Simulation summary

[r²SCAN+rVV10] dufrenoysite Pb2As2S5: computed energy band gap = 1.86 eV; vs experiment: band gap 1.64 eV (polycrystal)
[r²SCAN+rVV10] WGa31Sb24As8 (space group Cm): computed energy band gap = 0.12 eV
[HSE06] La6MoO12 (space group R-3): computed energy band gap = 3.92 eV
[HSE06] CuBSeS (space group I212121): computed energy band gap = 2.56 eV
[HSE06] C6Te2F12 (space group P21/c): computed energy band gap = 2.99 eV
[r2SCAN] Na5SbO5 (space group C2/m): computed energy band gap = 2.46 eV
[HSE06] In2WO6 (space group P212121): computed energy band gap = 4.21 eV
[HSE06] Na3NbO4 (space group C2/m): computed energy band gap = 5.64 eV
[r2SCAN] GeVO2 (space group R-3m): computed energy band gap = 0.00 eV
[an optimally tuned hybrid with spin-orbit coupling] Sr2SeBr2 (space group P-3m1): computed energy band gap = 5.43 eV
[r²SCAN+rVV10] LaIr2As2 (space group P4/nmm): computed energy band gap = 0.00 eV
[HSE06] Al7TiW12O48 (space group P1): computed energy band gap = 2.38 eV
[HSE06] ordered Cd0.2Zn0.8Se0.8S0.2 (space group Imm2): computed energy band gap = 2.35 eV
[DD-RSH-CAM with spin-orbit coupling] LaCO (space group C2/m): computed energy band gap = 5.51 eV
[r²SCAN+rVV10] Li3NdTe3 (space group R-3) (remark: 4f levels left out): computed energy band gap = 1.99 eV
[r2SCAN] Sr3(BO3)2 (space group Pnnm): computed energy band gap = 4.17 eV
[r2SCAN] Tl2Zr3Te6 (space group C2/m): computed energy band gap = 0.00 eV
[HSE06] GaNb3O9 (space group C2/c): computed energy band gap = 4.93 eV
[HSE06] MgCd24Be7Se32 (space group P-43m): computed energy band gap = 2.10 eV
[HSE06] CaCoGe2O6 (space group C2/c): computed energy band gap = 3.34 eV
[r2SCAN] anti-CdCl2-type Y2C: computed energy band gap = 0.00 eV; vs experiment: band gap 0 eV (metallic, no gap)
[HSE06] CuGaO2 (space group Pna21): computed energy band gap = 1.55 eV; vs experiment: band gap 1.47 eV (powder, diffuse reflectance absorption edge)
[HSE06] Bi4V2O11 (space group P21/c): computed energy band gap = 3.55 eV
[QSGW] Ag2HgSnTeSe3 (space group Cm): computed energy band gap = 0.39 eV